PtTiSe$_{4}$ (P2/m, monoclinic) by PBE+D3(BJ) (remark: doubtful) => density of states within about 0.2 eV of the Fermi level 0.273 states/eV per atom
OsCa$_{2}$H$_{6}$ (Fm$\bar{3}$m, cubic) by PBE => shear modulus (Hill average) 41.23 GPa, Young's modulus (Hill average) 100.4 GPa, elastic constant C11 124.0 GPa, elastic constant C12 26.88 GPa, elastic constant C44 36.96 GPa
Cu2Mn2AsBi (P4mm) by SevenNet-l3i5 (machine-learned potential) => lowest optical phonon at the zone centre (negative if imaginary) 56.16 cm⁻¹
ordered Sn$_{0.75}$Si$_{0.25}$O$_{2}$ (Cmmm, orthorhombic), uniaxial [001] strain of +2% by PBE => mean electron mass 0.18 electron masses
Cd$_{4}$SSe$_{2}$Te (Pmm2, orthorhombic), uniaxial [010] strain of -2% by PBEsol => lattice constant a 4.341 Å, lattice constant b 4.257 Å, lattice constant c 12.36 Å, density 5.577 g/cm³, mean distance to the nearest neighbour 2.622 Å, shortest distance from Se to its first shell of neighbours 2.632 Å
WReS4 (P-6m2), at 2 GPa by rev-vdW-DF2 => lattice constant a 3.145 Å, lattice constant c 11.97 Å, density 8.069 g/cm³, mean distance to the nearest neighbour 2.407 Å, shortest distance from Re to its first shell of neighbours 2.403 Å, longest distance from Re to its first shell of neighbours 2.403 Å
Cu$_{3}$Pt (Pm$\bar{3}$m, cubic), pressure: 5 GPa by PBE (remark: doubtful) => density of states within about 0.2 eV of the Fermi level 0.448 states/eV per atom, mean Fermi velocity 5.284 10⁵ m/s
V$_{3}$NbO$_{8}$ (C2/m, monoclinic) by PBEsol => density of states within about 0.4 eV of the Fermi level 0.520 states/eV per atom, spin polarisation near the Fermi level 83.43 %, largest spin moment on one atom 1.293 μB
Cu$_{8}$Ag$_{6}$PtNi (Pm, monoclinic), ε$_{biax}$ = +1.2% in the (010) plane by PBEsol => lattice constant a 4.722 Å, lattice constant b 2.680 Å, lattice constant c 17.54 Å, density 10.58 g/cm³, mean distance to the nearest neighbour 2.577 Å, shortest distance from Pt to its first shell of neighbours 2.578 Å
Pb$_{3}$Y (Pm$\bar{3}$m, cubic) by WC (remark: doubtful) => mean Fermi velocity 6.496 10⁵ m/s
ordered Ta$_{0.5}$Nb$_{0.5}$N (Imm2, orthorhombic), Imm2 ordering, 58% unlike pairs by LAK (remark: doubtful: it includes the strain energy of another functional's geometry) => energy of formation -1.20 eV per atom
CdZn2SSe2 (P3m1), at 1 GPa by PBEsol => change in volume -1.493 %
Ru$_{3}$VZr$_{2}$Si$_{3}$ (Amm2, orthorhombic), ε$_{biax}$ = -1% in the (001) plane by PBEsol => net moment 0.12 μB per atom
ReMoS$_{2}$Se$_{2}$ (P$\bar{6}$m2, hexagonal) by PBE+D3(BJ) => volume 18.0 Å³ per atom
AlTa$_{8}$TiC$_{6}$ (P$\bar{6}$m2, hexagonal) by PBEsol => net moment 0.03 μB per atom
Hf$_{2}$SrBaO$_{6}$ (Imm2, orthorhombic), +2.25% [100]/[010] shear strain by HSE06@PBE => calculated band gap 5.59 eV
PbGeP$_{2}$ (R3m, rhombohedral) by r2SCAN+rVV10 (remark: doubtful: it includes the strain energy of another functional's geometry) => energy of formation 0.11 eV per atom
ordered Sn$_{0.2}$Ge$_{0.2}$Si$_{0.6}$ (R3m, rhombohedral) by PBEsol => energy of formation 0.11 eV per atom
diamond-cubic Ge (Fd-3m) by LAK => volume 24.3 Å³ per atom [expt.: volume 22.63 Å³/atom (298 K, diffraction)]
SbSBr (Pnma, orthorhombic), ε$_{biax}$ = +1% in the (010) plane by PBE+D3(BJ) (remark: doubtful: the k-points may have missed a band edge, or a crossing of bands) => mean electron mass 0.39 electron masses
Ni$_{3}$PdFe$_{3}$Mn (P4mm, tetragonal), uniaxial [110] strain of +1% by optB88-vdW => density of states within about 0.2 eV of the Fermi level 0.779 states/eV per atom, spin polarisation near the Fermi level -54.11 %, largest spin moment on one atom 3.441 μB
In$_{3}$Pd (I4/mmm, tetragonal) by PBEsol => energy of formation -0.12 eV per atom
tetragonal Cs$_2$CuAsBr$_6$ (P4/mmm, no. 123), at 3 GPa by PBEsol (remark: doubtful) => density of states within about 0.2 eV of the Fermi level 0.168 states/eV per atom
fcc Al by PBE (remark: doubtful) => mean Fermi velocity 14.98 10⁵ m/s
WSb$_{2}$ (Pnnm, orthorhombic) by LDA => volume 22.4 Å³ per atom
In$_{2}$GeSiO$_{7}$ (Cm, monoclinic), ε$_{biax}$ = +1.6% in the (001) plane by PBEsol => volume 12.7 Å³ per atom
wurtzite ZnS by PBE+D3(BJ) => volume 19.5 Å³ per atom [expt.: volume 19.81 Å³/atom (diffraction)]
ZrVS$_{4}$ (P$\bar{3}$m1, trigonal), cell parameters taken from HfZrS$_{4}$ by PBE+D3(BJ) => mean distance to the nearest neighbour 2.500 Å, mean distance from the V site to its 6 nearest neighbours 2.444 Å
rhombohedral BaTiO3 (R3m), -0.8% uniaxial strain along [0001] by CHGNet 0.3.0+D3(BJ) (machine-learned potential) => energy relative to the unstrained cell 0.572 meV/atom, uniaxial stress, positive in tension -1.772 GPa
GaIn$_{3}$Li$_{4}$Se$_{8}$ (R3m, rhombohedral) by PBE0@PBE => calculated smallest direct gap 1.609 eV
Ru$_{2}$B$_{3}$ (P6$_{3}$/mmc, hexagonal) by revPBE => density of states within about 0.2 eV of the Fermi level 0.198 states/eV per atom
ordered TiCl$_{1.5}$I$_{1.5}$ (Amm2, orthorhombic), uniaxial [100] strain of +1% by PBE+D3(BJ) (remark: doubtful) => density of states within about 0.2 eV of the Fermi level 0.560 states/eV per atom, spin polarisation near the Fermi level 46.12 %